DFT results

According to r2SCAN meta-GGA, RbCaVO4 (P21/m) has a volume per atom of 17.5 Å³ per atom.
At the r2SCAN meta-GGA level, Li5GeAs3 (C2/c) shows a volume per atom of 18.3 Å³ per atom.
At the r2SCAN+U level, BiMnO(AsO4) (P-1) shows a volume per atom of 13.9 Å³ per atom.
According to r2SCAN meta-GGA, Zr2IrAl3 (No. 194) has a volume per atom of 17.0 Å³ per atom.
Experiment gives ZnSe (F-43m) a volume of 22.55 Å³/atom (diffraction). At the r2SCAN meta-GGA level, ZnSe (zinc(II) selenide) shows a volume per atom of 22.7 Å³ per atom.
At the r2SCAN meta-GGA level, DyFeCo3Ga (No. 66) shows a volume per atom of 14.5 Å³ per atom.
According to r2SCAN+rVV10, Ag2SiF6 (C2/m) has a volume per atom of 12.3 Å³ per atom.
Experimentally, BaPbF6 (R-3m) has a volume of 15.08 Å³/atom (diffraction). At the HSE06 hybrid DFT level, BaPbF6 (barium hexafluoroplumbate) (No. 166) shows a volume per atom of 16.2 Å³ per atom.
According to r2SCAN meta-GGA, Sc32MnSb31 (No. 229) has a volume per atom of 23.6 Å³ per atom.
At the HSEsol level, SrGe26Te27 (No. 225) shows a volume per atom of 26.0 Å³ per atom.
According to DFT-LDA, TlNiS (No. 14) has a volume per atom of 19.1 Å³ per atom.
According to r2SCAN+rVV10, wurtzite-kesterite CZGS has a volume per atom of 18.3 Å³ per atom.
According to r2SCAN meta-GGA, Zr6N5 (C2/m) has a volume per atom of 13.2 Å³ per atom.
According to r2SCAN meta-GGA, Ag9Si2O8(NO3) (No. 1) has a volume per atom of 13.9 Å³ per atom.
At the r2SCAN meta-GGA level, Y6Sb5Se (No. 12) shows a volume per atom of 28.9 Å³ per atom.
According to r2SCAN meta-GGA, AgCuZnSnTe4 (No. 82) has a volume per atom of 30.4 Å³ per atom.
At the r2SCANh level, LaGa28Al3O48 (No. 1) shows a volume per atom of 10.5 Å³ per atom.
Experiment gives BaMn2V2O8 (I41/acd) a volume of 13.03 Å³/atom (diffraction). At the r2SCAN+U level, BaMn2V2O8 (No. 142) shows a volume per atom of 13.2 Å³ per atom.
According to r2SCAN meta-GGA, Ti3V3N (No. 227) has a volume per atom of 13.3 Å³ per atom.
At the r2SCAN meta-GGA level, PdSi26C27 (F-43m) shows a volume per atom of 10.4 Å³ per atom.
At the r2SCAN+rVV10 level, Fe7Ge3 (No. 12) shows a volume per atom of 12.4 Å³ per atom.
According to r2SCAN+rVV10, Pr2BeSb4 (No. 115) has a volume per atom of 26.4 Å³ per atom.
At the r2SCAN+rVV10 level, Cu2ZnSiTe4 (No. 82) shows a volume per atom of 26.2 Å³ per atom.
According to r2SCAN meta-GGA, Mg36MoIr17 (P4/mmm) has a volume per atom of 16.7 Å³ per atom.